First-principles data

We ran r2SCAN+D3(BJ) on Hf2TiSe6 (hafnium titanium selenide) in R-3 (+3% (0001) biaxial strain) and found that its theoretical smallest direct gap is 0.671 eV.

We ran r2SCAN on SrHOCl in P63mc and found that its cell volume per atom is 19 Å³ per atom.

When ordered Ga0.5Al0.5As in P21/m is calculated with MS2 (remark: doubtful: it includes the strain energy of another functional's geometry), the heat of formation is -0.3 eV per atom.

When CaPd3Au2 intermetallic in Cmmm is calculated with r2SCAN, the theoretical band gap is 0.0 eV.

We ran r2SCAN on SrCs2Ge2Se2S2 in C2/m (cell parameters taken from Cs2SrSn2Se2S2) (remark: doubtful) and found that its average high-frequency dielectric constant is 4.867 and its orientationally averaged refractive index in the long-wavelength limit is 2.206.

When Ti4ZrN4 (titanium zirconium nitride) in I4/m (cell parameters taken from Hf4ZrN4) is calculated with PBEsol, the average nearest-neighbor distance is 2.076 angstrom and the Ti-site bond length averaged over the 5 nearest neighbours is 2.212 angstrom.

We ran BEEF-vdW on TiPd5Si4 (titanium palladium silicide) in P4/mmm and found that its cell volume per atom is 15 Å³ per atom.

We ran DD-RSH-CAM on wurtzite ZnTe (+1% (11-20) biaxial strain) and found that its theoretical band gap is 2.4 eV. Measurements on ZnTe (P63mc) find a band gap of 2.3 eV (nanostructure, micro-photoluminescence of single nanowires at room temperature).

When Li2CsAsBr6 in R-3 is calculated with r2SCAN+D3(BJ), the heat of formation is -1.5 eV per atom.

When BaGeAs2O8 in C2/m (-3% (001) biaxial strain) is calculated with r2SCAN+D3(BJ)-ATM, the lowest zone-center optical phonon frequency (negative if imaginary) is 82.73 cm^-1, the average high-frequency dielectric constant is 3.160 and the orientationally averaged refractive index in the long-wavelength limit is 1.778.

We ran r2SCAN+D3(BJ)-ATM on Na2CdSnS4 (sodium cadmium tin sulfide) in I-4 (remark: doubtful: it includes the strain energy of another functional's geometry) and found that its heat of formation is -1.0 eV per atom.

When CsLiCdF6 (cesium lithium cadmium fluoride) in P312 is calculated with r2SCAN (remark: doubtful: two programs disagree under PBEsol), the lattice parameter c is 6.548 angstrom and the Cd-site bond length averaged over the 6 nearest neighbours is 2.063 angstrom.